With r2SCAN with spin–orbit coupling, we obtain for monoclinic zinc aluminum selenide [Pm, monoclinic] a r2SCAN gap with the coupling of 1.70 eV. Experimentally, ZnAl2Se4 (I-4) has a band gap of 3.52 eV (13 K, optical energy gap). With r2SCAN with spin–orbit coupling, we obtain for rhombohedral C12H36I4O6S6Zn [R-3, rhombohedral] a r2SCAN gap with the coupling of 2.00 eV.